* B₂SeS₂ [C2/c]: r2SCAN+rVV10 formation energy -0.40 eV atom⁻¹
* CaCoCrVSe₆ [P2/c]: DFT (r2SCAN) mean atomic volume 22.5 Å^3/atom
* TeF₄ [P4₁]: r2SCAN+rVV10 net magnetization 0.00 μB per atom
* Th4AgAs3 [Pm-3m], (100) surface: r2SCAN+rVV10 surface energy per unit area 1.07 J/m^2
* pyrite-type OsTe₂: DFT (r2SCAN) bulk modulus 140 GPa
* La₂GeTe₄ [Pnma]: r2SCAN+rVV10 ρ_calc 5.99 g/cc, formation energy ΔE_cp relative to the most competing phases 158 meV atom⁻¹, crystal binding energy relative to isolated atoms 4.47 eV atom⁻¹
* InC [F4̄3m]: r2SCAN+rVV10 ρ_calc 6.29 g/cc, formation energy ΔE_cp relative to the most competing phases 1332 meV atom⁻¹, crystal binding energy relative to isolated atoms 3.85 eV atom⁻¹, electronic DOS g(E_F) 0.68 per eV per atom
* YScB₂O₆ [P1̄]: hybrid DFT (HSE06) calculated E_g^dir 6.38 eV
* Ni₄Bi₂S [Cmcm]: r2SCAN+rVV10 mean atomic volume 17.8 Å^3/atom
* MnTeO3 [Pnma], (110) surface: r2SCAN+U surface energy per unit area 0.47 J/m^2
* Ta2Mn3Ge [P63/mmc]: DFT (r2SCAN) largest atomic magnetic moment 2.18 μB, magnetization 0.00 T, abs(P(E_F)) 0.00 %, energy advantage of parallel spin alignment over the best alternative arrangement -37.7 meV per magnetic atom
* MnNb₁₅O₁₁ [P4/mmm]: DFT (r2SCAN) largest atomic magnetic moment 3.38 μB, magnetization 0.00 T, abs(P(E_F)) 0.00 %, energy advantage of parallel spin alignment over the best alternative arrangement -31 meV per magnetic atom
* ZrVGe₂ [Cmmm]: DFT (r2SCAN) net magnetization 0.00 μB per atom
* SrO [P6₃/mmc]: the RPA on formation and cohesion (on r2SCAN's orbitals) random-phase-approximation (RPA) formation energy -2.93 eV atom⁻¹, atomisation energy per atom within the random phase approximation (RPA) 4.92 eV atom⁻¹; vs experiment: SrO (Fm-3m): formation enthalpy = -592 kJ/mol (298 K, Kubaschewski thermochemical tables), cohesive energy = 1002 kJ/mol (heats of formation)
* CaCoBH [P4/nmm]: DFT (r2SCAN) bulk modulus 92 GPa
* Cu₂As [Fm3̄m], no spin: r2SCAN+rVV10 ρ_calc 7.49 g/cc, crystal binding energy relative to isolated atoms 3.76 eV atom⁻¹, electronic DOS g(E_F) 0.376 per eV per atom